compound; symmetry; case; method; remark; result; experimental value
FeCo2; Cmcm; -; r2SCAN+SOC; -; "MAE/V 0.42 MJ/m³; MAE 0.029 meV per magnetic atom; anisotropy field 0.45 T; κ (magnetic hardness) 0.31; theoretical (BH)_max 667 kJ/m³"; -
AuNiSr₃; #12; -; r2SCAN; -; "electric field gradient Vzz at Au -5.75 ×10²¹ V/m²; Au-site field-gradient asymmetry parameter 0.26"; -
RbYO2; R-3m; interstitial Rb, in the growth that favours it most; r2SCAN with HSE06 band edges; further charges may be stable; formation energy (EF = Eg/2) 3.50 eV; -
FeGa₄IrY₂; #38; -; r2SCAN; -; "electric field gradient Vzz at Ir 13.6 ×10²¹ V/m²; Ir-site field-gradient asymmetry parameter 0.63; Ir quadrupolar coupling constant CQ (absolute value) 269 MHz; highest pure quadrupole resonance frequency of iridium 143 MHz"; -
FeO₄Os; #109; -; r2SCAN+U; -; "rms atomic displacement of iron per Cartesian direction at 0 K 0.039 Å; rms atomic displacement of osmium per Cartesian direction at 0 K 0.025 Å; rms atomic displacement of oxygen per Cartesian direction at 0 K 0.052 Å"; -
CrGeMnRu; #119; -; r2SCAN; -; D(EF) 0.39 per eV per atom; -
CrCuHfS₄; #74; -; r2SCAN+SOC; -; "MAE/V 0.042 MJ/m³; MAE 0.034 meV per magnetic atom"; -
BaCu₂GeS₄; #152; on the r2SCAN structure; G0W0 from PBE; -; calculated Eg (direct) 2.29 eV; band gap = 2.47 eV (powder)
AlF₆Fe; #163; -; r2SCAN+SOC; -; "Fe orbital magnetic moment (spin quantization axis along c) 0.010 μ_B; orbital moment μL of Fe with magnetisation parallel to [1 −1 0] 0.011 μ_B"; -
perovskite BaS₃U; -; -; r2SCAN+rVV10; -; magnetic moment 0.40 μ_B/atom; -
BaIrMnP₂; #119; Mössbauer signal from 193Ir nuclei; r2SCAN; -; "electric quadrupole splitting at the iridium nucleus 2.42 mm/s; electric field gradient Vzz at Ir 15.7 ×10²¹ V/m²; Ir-site field-gradient asymmetry parameter 0.01"; -
Ba3Sr3Sb2N2; P63/mmc; holes; r2SCAN+SOC; The undoped crystal's own electrons and holes change the coefficient by 10 μV/K or more up to 10¹⁸ per cm³ at 900 K, and the second set's often at heavier doping and lower temperature too. Those values hang on the gap, and on giving electrons and holes the same relaxation time. r2SCAN usually makes a gap too narrow. HSE06 gives these bands a gap of 1.25 eV; thermoelectric power at 300 K and a carrier density of 1e+21 cm⁻³ 45 μV/K; -
PdPt₄Rh₃; #139; -; r2SCAN+SOC; -; theoretical (BH)_max 45 kJ/m³; -
beta-Sr2SiO4; P21/c; Fe on Sr's site, site 4e at 0.31 0.16 0.08; r2SCAN with HSE06 band edges; -; "E_ZPL (electron capture, initial charge +1) 4.13 eV; reorganisation energy λ for electron capture by a centre of charge +1 1.37 eV; average vibrational quantum for electron capture by a centre of charge +1 63 meV; classical barrier for nonradiative electron capture in the +1 charge state 1.39 eV; free-to-bound emission peak (radiative electron capture, initial q = +1) 2.76 eV; emission linewidth at 300 K for electron capture by the +1 charge state 0.76 eV"; -
HfGeTe; P4/nmm; electrons; r2SCAN+SOC; The undoped crystal's own electrons and holes change the coefficient by 10 μV/K or more up to 10²¹ per cm³ at 300 K, up to 10²¹ at 600 K and up to 10²¹ at 900 K, and the second set's often at heavier doping and lower temperature too. Those values, of which some even have their sign reversed, hang on the overlap, and on giving electrons and holes the same relaxation time. r2SCAN can close a real gap. HSE06 gives these bands no gap; "thermoelectric power at 300 K and a carrier density of 1e+18 cm⁻³ 1 μV/K; thermoelectric power at 300 K and a carrier density of 1e+19 cm⁻³ 1 μV/K; thermoelectric power at 300 K and a carrier density of 1e+20 cm⁻³ 1 μV/K"; -
MnRu₄Ti₅; #123; -; r2SCAN+SOC; -; MAE -0.089 meV per magnetic atom; -
LuO₂Sc; #166; -; r2SCAN; -; luminous transmittance of a 10 nm thick film 56 %; -
PtRh₃Sn₄; #6; -; r2SCAN; -; "electric field gradient Vzz at Pt -22.9 ×10²¹ V/m²; Pt-site field-gradient asymmetry parameter 0.06"; -
AuCa₂Zn₂; #12; -; r2SCAN; -; "electric field gradient Vzz at Au 11.9 ×10²¹ V/m²; Au-site field-gradient asymmetry parameter 0.88; Au quadrupolar coupling constant CQ (absolute value) 158 MHz; highest pure quadrupole resonance frequency of gold 88.4 MHz"; -
MoPd12In3; P4/mmm; -; r2SCAN+SOC; -; "Mo orbital magnetic moment (spin quantization axis along c) 0.000 μ_B; m_orb(Mo) for M ∥ a -0.006 μ_B"; -
NH4La(SO4)2; P21/m; holes; r2SCAN+SOC; The holes are so heavy that they may hop rather than move in bands, which the calculation assumes; maximum PF/τ at 300 K 7.6 ×10¹⁰ W/(m K² s); -
Bi₄Se₃Te₃; #8; conduction electrons; HSE06+SOC; -; maximum S²σ/τ at 900 K for abs(S) ≥ 100 μV/K 14 ×10¹⁰ W/(m K² s); -
Na2AuZn3; R-3m; -; r2SCAN; -; "electric field gradient Vzz at Au -12.2 ×10²¹ V/m²; Au-site field-gradient asymmetry parameter 0.00"; -
La₄O₁₂Ti₃; #148; -; r2SCAN; -; "a-axis CTE at 300 K 6.7 ×10⁻⁶ K⁻¹; axial thermal expansivity (1/b)(db/dT) at 300 K 6.7 ×10⁻⁶ K⁻¹; linear thermal expansion coefficient along the c axis at 300 K 18.0 ×10⁻⁶ K⁻¹"; -